{"formula": "MoN", "sg": "P63/mmc", "experiment": "MoN (P63mc): shear modulus 190 GPa (ultrasonic sound velocities)", "xc": "PET-OMat-S (machine-learned potential)", "shear modulus (Hill average) [GPa]": 203.1, "Young's modulus (Hill average) [GPa]": 511.9, "energy relative to the P63mc structure [meV/atom]": 11.80, "Poisson's ratio (Hill average)": 0.261, "longitudinal speed of sound in a polycrystal [km/s]": 8.324, "transverse speed of sound in a polycrystal [km/s]": 4.737}
{"formula": "Pd4GeSi", "sg": "P-6m2", "case": "at 4.5 GPa", "xc": "PBEsol", "density of states within about 0.2 eV of the Fermi level [states/eV per atom]": 0.493}
{"formula": "Fe2PtNi", "sg": "P2/m", "xc": "PET-OMat-S (machine-learned potential)", "remark": "without LO-TO splitting", "highest zone-center phonon [cm-1]": 264}
{"formula": "In2Ga2SSe3", "sg": "P3m1", "xc": "LDA", "electron effective mass [m_e]": 0.10}